[DFT (r2SCAN)] GeMgSb2 in I-42d: heat of formation = -0.14 eV atom⁻¹
[DFT (r2SCAN)] Fe2MgSr in Immm (remark: the magnetic order is undecided): maximum on-site magnetic moment = 2.93 μB, saturation magnetic polarisation J_s = 0.61 T, Fermi-level spin polarization magnitude = 22 %, magnetic energy difference ΔE = E_other − E_FM (lowest-energy other order) = 0.0 meV per magnetic atom
[r2SCAN+U] CoF6Zn2 in P-421m: computed minimum direct band gap = 3.27 eV
[r2SCANh] TeO2F2 in P21/c: magnetic moment = 0.00 μB/atom
[hybrid DFT (HSE06)] cation-ordered rock-salt lithium orthoniobate: computed band-gap energy = 5.51 eV
[DFT (r2SCAN)] Ba3B2 in P4/mbm: heat of formation = 0.23 eV atom⁻¹
[DFT (r2SCAN)] Fe3Ga5O12 in R3: E(lowest collinear) − E(spin spiral) = 0.0 meV per magnetic atom, canting angle from collinear alignment of the spin spiral's closest spins that rotate relative to each other = 0.00 deg, magnitude of the spin-spiral wave vector q = 0 ° per nm
[DFT (r2SCAN)] CaFe2O4-type magnesium aluminate: volume = 8.6 Å^3/atom; vs measured: MgAl2O4 (Fd-3m): volume = 9.87 Å³/atom (diffraction)